DFT results

| compound | functional | E_form [eV/atom] | experiment |
|---|---|---|---|
| trirutile cobalt antimonate | PBEsol | -1.30 | - |
| CsCl-type RhHf | PBEsol | -0.83 | formation enthalpy = -191.6 kJ/mol (experimental value quoted from Topor and Kleppa) |